Computed values

PET-MAD-S 1.6 (machine-learned potential) predicts that SnSi9 (space group R3m, No. 160) has a bulk elastic modulus of 80 GPa. When unstrained Cu2SiS3 (Cc) is measured, the band gap is 2.56 eV (powder). HSE06 predicts that Cu2SiS3 (space group Imm2) (on the lattice of Cu2GeS3) has a calculated energy gap of 1.07 eV. HSE06 predicts that Na2AuCoO4 (space group Cm, No. 8) (ε_biax = +0.75% in the (100) plane) has a total magnetic moment per atom of 0.00 Bohr magnetons per atom. r²SCAN+D3(BJ) gives MgNbVO2F8 (space group Cm, No. 8) a V/N of 14.7 Å³ per atom. r2SCAN gives Sc4La3BiO12 (space group P1) (-1% biaxial strain in the (001) plane) a static dielectric constant κ of 45.4. HSE06 gives Ga2In2As3Sb (space group Fmm2, No. 42) a mh* (harmonic average over directions) of 0.068 m0. LDA predicts that HgB2Si8N8 (space group P-3m1, No. 164) has a calculated energy gap of 0.00 eV. MACE-MPA-0 (machine-learned potential) gives ZnRu2B2 (space group P4/mbm, No. 127) (remark: doubtful: the cell is unstable against strain in DFT) a modulus of rigidity (Hill average) of 106.9 GPa, an E_VRH of 286.7 GPa, an elastic tensor component C11 of 387.1 GPa, an elastic tensor component C12 of 233.1 GPa, an elastic tensor component C13 of 244.2 GPa and an elastic tensor component C33 of 524.1 GPa. LDA predicts that NiSn (space group P6_3/mmc, No. 194) has a lowest q = 0 optical phonon frequency ν_opt (minus sign if imaginary) of 141.3 cm⁻¹. optB86b-vdW predicts that HgSnAs2 (space group I-42d) (remark: doubtful: it includes the strain energy of another functional's geometry) has an E_form of 0.04 eV/atom. HSE06+D3(BJ) gives BaBi2O4 (space group C2/m, No. 12) (at a pressure of 3 GPa) (remark: without LO-TO splitting) a highest-frequency Γ mode without LO–TO splitting of 690 cm⁻¹. PBEsol predicts that HfNbSi2C4 (space group P3m1, No. 156) (ε_biax = -1.5% in the (0001) plane) has a lowest q = 0 optical phonon frequency ν_opt (minus sign if imaginary) of 28.99 cm⁻¹. LDA predicts that CaAuB (space group P-6m2, No. 187) (same cell size and shape as CaIrB) (remark: doubtful) has an avg. Fermi velocity vF of 5.613 10⁵ m/s. GFN1-xTB (tight binding) predicts that epsilon-Ti2N (space group P42/mnm) (+0.75% uniaxial strain along [110]) has a strain energy Es of 0.214 meV atom⁻¹ and a stress along the uniaxial loading direction (positive for tension) of 0.674 GPa. r2SCAN gives SnCd4S2Te3 (space group R3m) a calculated energy gap of 0.65 eV. PBEsol predicts that Zr4NiCu (space group Cmmm) has a mean density of states in a window of roughly ±0.2 eV centred on EF of 0.765 states/eV per atom, a modulus of rigidity (Hill average) of 46.23 GPa, an E_VRH of 123.4 GPa, a polarization-averaged intraband plasma energy of 3.749 eV, a mean ρ0 × λ over crystal directions of 15.45 10⁻¹⁶ Ω m² and an isotropic Poisson ratio (VRH) of 0.335. HSE06 gives PtCd5 (space group P-62m, No. 189) (same cell size and shape as PtAg5) a mean density of states in a window of roughly ±0.2 eV centred on EF of 0.227 states/eV per atom. GAM gives ScCuTe2 (space group P-421m) a V/N of 27.1 Å³ per atom. PBEsol gives InAl2P3 (space group Imm2, No. 44) a V/N of 21.9 Å³ per atom. LDA predicts that SnTiSe2Te2 (space group P2/m, No. 10) has a mean density of states in a window of roughly ±0.2 eV centred on EF of 0.444 states/eV per atom. r2SCAN gives Mg2CoZnCu2 (space group C2/m, No. 12) a mean density of states in a window of roughly ±0.4 eV centred on EF of 0.574 states/eV per atom, a largest normal-mode wavenumber at the simulation cell's Brillouin-zone center of 318.9 cm⁻¹ and an excess enthalpy over a mechanical mixture of R-3m Mg2CoZn3 and R-3m Mg2CoCu3 of -29.91 meV atom⁻¹. PBEsol predicts that Mo2Rh3Ag3 (space group Amm2, No. 38) has a lowest q = 0 optical phonon frequency ν_opt (minus sign if imaginary) of 63.41 cm⁻¹, a λep of 0.555 and an electronic MFP λe (T = 300 K) of 2.552 nm. PET-OMAD-S (machine-learned potential) predicts that Mg2HgP2 (space group P3m1, No. 156) has a bulk elastic modulus of 63 GPa. r²SCAN+D3(BJ) gives Zr3S2Se4 (space group R3, No. 146) (at a pressure of 0.5 GPa) a lowest q = 0 optical phonon frequency ν_opt (minus sign if imaginary) of 66.79 cm⁻¹.